First-principles data

Crystal, Space group, Case, experiment, Theory, Remark, Result
Nb2GaC, No. 194, "(10-10) surface, 13.4 Å thick film", -, MACE-MPA-0 (machine-learned potential), -, surface energy γ 2.3 J/m^2
SiTiN2, R-3m, "(11-20) surface, 4.2 Å film", -, LDA, -, density of states within about 0.2 eV of the Fermi energy 0.546 states/eV per atom
TaCoW2, No. 216, "neutral Ta vacancy defect, 32-site supercell, all Δμ = 0 relative to the elemental phases", -, PBEsol, not the ground state, formation energy E_f 2.9 eV
HfSiC2, No. 160, "substitutional In impurity at the Si site, site fraction 1/7", -, PBEsol, -, a 3.335 Å; c-axis length 16.70 Å; avg. dopant–NN distance (4 neighbors) 2.287 Å; volume change per atom 2.697 %
La2OS2, No. 62, "(010) surface, 4.1 Å thick film", -, PBEsol, -, surface energy γ 0.6 J/m^2
CsCl-type FeAl, -, "(110) surface, 10.2 Å thick film", -, LDA, doubtful: it includes the strain energy of another functional's geometry, surface energy γ 2.6 J/m^2
GeSb2Te4, No. 160, "2D form, 1 layer thick", -, r²SCAN+rVV10, -, cleavage energy Ecl 0.3 J/m^2
In3P2As, No. 139, "substitutional Si impurity at the In site (next to 1 As and 5 P), site fraction 1/15", -, optB88-vdW, -, density of states within about 0.4 eV of the Fermi energy 0.437 states/eV per atom
Y2Sc2InN5, No. 160, "neutral Sc-on-Y antisite (site 1 of 2), periodic cell with 30 atoms", -, HSE06, -, theoretical largest eigenvalue gap in the neighborhood of the Fermi level 1.595 eV; theoretical energy gap between occupied and unoccupied states 1.595 eV
Ni3In2Bi2, No. 12, "(001) surface, 10.2 Å thick film", -, PBEsol, -, work function Φ 4.0 eV
Hf3VO8, No. 8, -, -, PET-OMat-S+D3(BJ) (machine-learned potential), -, volume 14 A^3/atom
HfSTe, -, 2D form, -, HSE06, -, theoretical band gap 0.3 eV
Zn5S4Se, I-4, "neutral Zn vacancy (next to 3 S and 1 Se), 30-atom cell", -, PBE, -, "avg. 1NN radial relaxation around the defect (+ outward, − inward) -0.056 Å; maximum change in position of a host atom 0.118 Å"
rocksalt TiN, No. 225, "(110) surface, 8.9 Å thick film", -, PBEsol, -, surface energy γ 2.9 J/m^2
ZnSnP2, No. 115, "neutral Zn-on-Sn antisite, 32-site supercell, all Δμ = 0 relative to the elemental phases", -, PBEsol+D3(BJ), doubtful: it includes the strain energy of another functional's geometry, formation energy E_f 1.6 eV
ZrSe2, Pca21, "(100) surface, 6.7 Å film", "ZrSe2 (P-3m1): ionisation energy = 6.12 eV (single crystal, (001) face, photoemission)", rSCAN, -, E_vac − E_VBM 4.3 eV
hexagonal CdTe, -, "(10-10) surface, 4.0 Å thick film", CdTe (F-43m): electron affinity = 4.28 eV, PBE, -, E_vac − E_CBM 3.7 eV
rock-salt NaF, Fm-3m, -, "a = 4.628 Å (halite structure), density = 2.8 g/cm³ (villiaumite, from specific gravity)", PBE, -, a 4.701 Å; crystal density 2.684 g/cm^3; average nearest-neighbor distance 2.351 Å; mean Na–neighbor distance (6 nearest neighbors) 2.351 Å
MgTiNi2Bi2, R3m, "(11-20) surface, 6.4 Å film", -, PBE, -, work function Φ 3.9 eV
orthorhombic WP2, -, "(010) surface, 11.1 Å thick film", -, PBE, -, work function Φ 5.0 eV
rock-salt AlAs, Fm-3m, -, "AlAs (cubic, F-43m): bulk modulus = 78 GPa", PBEsol, -, B0 88 GPa
TaSbO5, Pm, "Zr substituting for Sb, 1 in 4", -, PBE, -, theoretical largest eigenvalue gap in the neighborhood of the Fermi level 1.776 eV; theoretical energy gap between occupied and unoccupied states 0.000 eV
HfGe3O8, No. 10, -, -, PBEsol, -, ΔEf -2.2 eV/atom
beta-Ga2O3, No. 12, "(100) surface, 11.9 Å thick film", -, optB88-vdW, doubtful: it includes the strain energy of another functional's geometry, surface energy γ 0.8 J/m^2
ordered Zr0.5Ti0.5O2, No. 31, "(100) surface, 3.9 Å thick film", -, rigid-ion Morse (force field), -, surface energy γ 0.8 J/m^2
Sb2S3, No. 166, "substitutional Cl impurity at the S site (6-fold site), -0.5% (0001) epitaxial strain, dopant fraction 1/21", -, PBE+D3(BJ), -, substitutional energy 0.2 eV
ordered W0.25Mo0.75SSe, No. 6, "neutral Se vacancy defect (site 4 of 4), 24-site supercell, all Δμ = 0 relative to the elemental phases", -, TPSS, doubtful: it includes the strain energy of another functional's geometry, formation energy E_f 2.7 eV
Al3PAs2, No. 44, -, -, LAK, doubtful: it includes the strain energy of another functional's geometry, ΔEf -0.6 eV/atom
MoCrO5S, No. 6, "2D form, 2 ML", -, r²SCAN+rVV10, doubtful, E_vac − E_CBM 7.2 eV
rutile HfO2, -, "(110) surface, 13.5 Å thick film", HfO2 (phase not stated): band gap = 6.0 eV (gate dielectric), LDA, -, theoretical band gap 3.6 eV
ordered AlAs0.25Sb0.75, No. 121, "neutral Sb vacancy defect (site 2 of 2), 32-site supercell, all Δμ = 0 relative to the elemental phases", -, LAK, doubtful: it includes the strain energy of another functional's geometry, formation energy E_f 3.9 eV
BiSbSe2Te, -, "substitutional Cl impurity at the Te site in a sheet, site fraction 1/7", -, PBEsol, -, theoretical largest eigenvalue gap in the neighborhood of the Fermi level 0.750 eV; theoretical energy gap between occupied and unoccupied states 0.000 eV